| Formula | Space group | System | Method | Remark | Result | experimental value |
|---|---|---|---|---|---|---|
| rhombohedral NbTa2N3 | R32 | (0001) biaxial strain, ε_∥ = +3.6%, ε_⊥ = 0 | r²SCAN | - | E_strained − E_unstrained 68.32 meV per atom; mean in-plane normal stress in the tension-positive convention 26.18 GPa | - |
| tetragonal CaC2 | I4/mmm | at 10 GPa | GGA-PBEsol | - | atomic volume 13.6 Å³/atom | CaC2 (P-1) at ambient pressure: volume 16.32 Å³/atom (diffraction) |
| zinc-blende BP | - | at 8 GPa | TPSS | - | theoretical band-gap energy 1.31 eV | BP (adamantine, F-43m) at ambient pressure: band gap 2.0 eV (300 K) |
| fluorite-type LuH2 | Fm-3m | - | GGA-PBE | without LO-TO splitting | maximum zone-center phonon frequency (no LO-TO splitting) 1182 cm-1 | highest zone-centre phonon 1200 cm⁻¹ (powder, Raman spectroscopy) |
| trigonal Sn2CuAu | P-3m1 | - | SevenNet-0 (machine-learned potential) | without LO-TO splitting | maximum zone-center phonon frequency (no LO-TO splitting) 168 cm-1 | - |
| hexagonal LaCl3 | P63/m | -3% biaxial strain in the (0001) plane | rSCAN | - | theoretical E_g (direct) 4.643 eV | unstrained LaCl3 (P63/m): optical gap 6.53 eV (10 K, luminescence excitation spectrum) |
| ZnSe | - | [001] axis strained uniaxially by +2% | GGA-PBEsol | without LO-TO splitting | maximum zone-center phonon frequency (no LO-TO splitting) 209 cm-1 | unstrained ZnSe (zinc blende, F-43m): highest zone-centre phonon 205 cm⁻¹ (powder, 300 K, Raman scattering) |
| Pt | - | +1.2% isotropic strain within the (001) plane | r²SCAN | - | density of states N(E) averaged over approximately E_F ± 0.2 eV 1.742 states/eV per atom; mean Fermi velocity ⟨v_F⟩ 4.334 10⁵ m/s; directionally averaged bare plasma frequency 8.822 eV; ab-plane unscreened plasma frequency 8.811 eV; bare c-axis plasma frequency ω_p,c 8.843 eV; ρ_0λ averaged over transport directions 3.665 10⁻¹⁶ Ω m² | unstrained Pt (Fm-3m): plasma energy 5.1 eV, plasma energy 5.15 eV (Drude fit by eye to infrared optical constants); unstrained Pt (fcc, Fm-3m): plasma energy 5.15 eV (optical) |